MgYNO (P4/mmm)
functional: DFT (LDA)
remark: doubtful
direction-averaged hole mass mh (harmonic mean): 0.301 m_0

Mg2NiN2 (C2/m), biaxial ε∥ = +3%, (001) plane
functional: PET-MAD-S 1.6 (machine-learned potential)
E_strain: 15.68 meV per atom
average in-plane normal stress (+ tensile, − compressive): 6.724 GPa

CaBiSbTiO6 (R3)
functional: MS1
remark: doubtful: the cell and its end members may not have kept one structure
ΔE_mix vs. R3 CaBi2TiO6 and R3 CaSb2TiO6: 30.78 meV per atom

TiRh2Zn (P4/mmm)
functional: HSEsol
B0: 221 GPa

Mg2BeCdS4 (R3m)
functional: DFT-PBEsol
lowest optical phonon frequency at Γ (imaginary shown as negative): 22.78 cm-1
⟨ε∞⟩: 4.923
direction-averaged lattice contribution to the thermal conductivity at room temperature: 4.426 W m⁻¹ K⁻¹
lattice contribution to the thermal conductivity normal to the c axis at room temperature: 5.498 W m⁻¹ K⁻¹
orientation-averaged phonon thermal conductivity at room temperature for isotopically pure material: 4.503 W m⁻¹ K⁻¹
direction-averaged n(0): 2.219

BaSn2S3 (P-3m1)
functional: DFT-HSE06
calculated direct gap Eg,dir: 1.099 eV

CdGePBi (I2_12_12_1)
functional: DFT (LDA)
average volume per atom: 27 Å3/atom

ScTa5 (Cmmm)
functional: DFT-r2SCAN
density ρ: 14.05 g/cc
mean nearest-neighbour (NN) spacing: 2.847 Å
a-axis lattice constant: 4.754 Å
unit cell dimension b: 9.880 Å
c: 4.780 Å
mean first-shell distance at the Ta site: 3.030 Å

ZnN6 (C2), biaxial ε∥ = -1.6%, (001) plane
functional: DFT-r2SCAN
a-axis lattice constant: 10.80 Å
unit cell dimension b: 5.540 Å
density ρ: 2.573 g/cc
mean nearest-neighbour (NN) spacing: 1.278 Å
smallest first-neighbour distance of nitrogen: 1.133 Å
distance from nitrogen to the furthest atom in its first coordination sphere: 1.220 Å

BaS3 (barium trisulfide) (C2/m)
functional: DFT (LDA)
average volume per atom: 24 Å3/atom
measured: BaS3 (P21212): volume 24.16 Å³/atom (diffraction)

V4CrW (P2/m)
functional: DFT (LDA)
calculated Eg: 0.0 eV

AuS (gold monosulfide) (C2/m), biaxial ε∥ = -0.75%, (100) plane
functional: rev-vdW-DF2
E_strain: 0.573 meV per atom
average in-plane normal stress (+ tensile, − compressive): -0.548 GPa

ZrSnSe4 (C2/m)
functional: r2SCAN+rVV10
density ρ: 5.553 g/cc
mean nearest-neighbour (NN) spacing: 2.693 Å
a-axis lattice constant: 13.94 Å
unit cell dimension b: 3.796 Å
c: 6.690 Å
β angle of the conventional unit cell: 117.3 deg

NbAs (niobium arsenide) (I4_1md), biaxial ε∥ = -2%, (110) plane
functional: CHGNet 0.3.0 (machine-learned potential)
lowest optical phonon frequency at Γ (imaginary shown as negative): 86.41 cm-1

SrCu2O2 (I41/amd)
functional: DFT-PBEsol
average volume per atom: 14 Å3/atom

In2S (indium(I) sulfide) (Cmcm), biaxial ε∥ = -1.5%, (001) plane
functional: PET-OMat-S (machine-learned potential)
lowest optical phonon frequency at Γ (imaginary shown as negative): 10.59 cm-1

Sr2ScNbO6 (Fm-3m)
functional: DFT-HSE06
remark: doubtful
direction-averaged hole mass mh (harmonic mean): 1.241 m_0

Al5NAs4 (Imm2)
functional: GFN1-xTB (tight binding)
average volume per atom: 19 Å3/atom

Hg2Zn2Se3Te (P-4m2)
functional: B1WC
calculated direct gap Eg,dir: 0.564 eV

VPtSSe3 (Pm)
functional: OFR2
magnetization M: 0.2 μB per atom

MgZn5O6 (P-3m1), +1% [0001] uniaxial strain, lateral dimensions fixed
functional: DFT-r2SCAN
remark: without LO-TO splitting
highest-frequency Γ mode without LO–TO splitting: 612 cm-1

SiGe (P-4m2), uniaxially strained by +3% along [100]
functional: DFT-PBEsol
average volume per atom: 22 Å3/atom

Rb2MoI4Br2 (I4/mmm)
functional: DFT (LDA)
E_form: -1.4 eV atom⁻¹

alpha-silver gallium oxide (R-3m)
functional: PBEsol+D3(BJ)
average volume per atom: 12 Å3/atom
measured: AgGaO2 (Pna21): volume 13.59 Å³/atom (293 K, diffraction)